Compound & Space group & System & Theory & Remark & Result & experimental value \\
\hline
3R-MoSSe & - & nanosheet, 1L nanosheet & PBE+D2 & doubtful & ionisation energy 6.00 eV & - \\
CoRuGeSi & P4mm, no. 99 & (110) surface, d$_{slab}$ = 8.8 Å & DFT (PBEsol) & - & work function φ 4.82 eV & - \\
CdI2-type iron(II) bromide & P$\bar{3}$m1, no. 164 & - & DFT (PBE) & - & density of states within about 0.2 eV of the Fermi energy 0.866 states/eV per atom; mean magnitude of the group velocity on the Fermi surface 1.406 10⁵ m/s; spin polarization ratio near the Fermi energy -100 %; largest atomic spin magnetic moment 3.383 μ_B & ordered moment 4.4 μB (CdI2-type, for Fe) \\
ordered Sc$_{0.5}$In$_{0.5}$N & Pm, no. 6 & neutral Sc vacancy (site 2 of 3), calculated in a cell of 24 atoms & r2SCAN meta-GGA & - & total spin moment m$_{s}$ of the cell 2.976 μ_B; largest atomic spin magnetic moment 0.337 μ_B & - \\
NbCrP & Pnma, no. 62 & Cr-site Mn, 1 out of 8 & DFT (PBE) & - & unit-cell parameter a 6.266 angstrom; b-axis lattice constant 3.533 angstrom; lattice parameter c 7.368 angstrom; mean dopant-site bond length (CN = 12) 2.670 angstrom; change in cell volume per atom -0.256 % & - \\
MgSc$_{4}$In$_{2}$HfO$_{12}$ & C2, no. 5 & - & WC & - & electron band mass 0.50 m0 & - \\
Ta$_{2}$VW$_{3}$ & Cmmm, no. 65 & - & PET-MAD-S 1.6 (machine-learned potential) & - & Voigt–Reuss–Hill shear modulus 79.33 GPa; Young's modulus E in the Hill approximation 209.7 GPa & - \\
MnBi$_{2}$S$_{2}$Te$_{2}$ & R3m, no. 160 & nanosheet, thickness of 2 layers & rev-vdW-DF2 & - & largest atomic spin magnetic moment 4.188 μ_B & - \\
WSnO4 & Cmmm & (100) surface, 13.6 Å film & RPBE & - & density of states within about 0.2 eV of the Fermi energy 0.268 states/eV per atom & - \\
PtPI & P3m1, no. 156 & nanosheet, 1L nanosheet & PBE+D3(BJ) & - & theoretical bandgap energy 0.62 eV & - \\
BiPd & P6$_{3}$/mmc, no. 194 & Bi-site Sb, 6.25% Sb substitution & r2SCAN meta-GGA & - & density of states within about 0.4 eV of the Fermi energy 0.455 states/eV per atom & - \\
In2AlGaP2As2 & Fmm2 & - & AM05 & - & theoretical largest energy gap near the Fermi level 0.800 eV; theoretical energy of the lowest unoccupied state relative to the highest occupied state 0.800 eV & - \\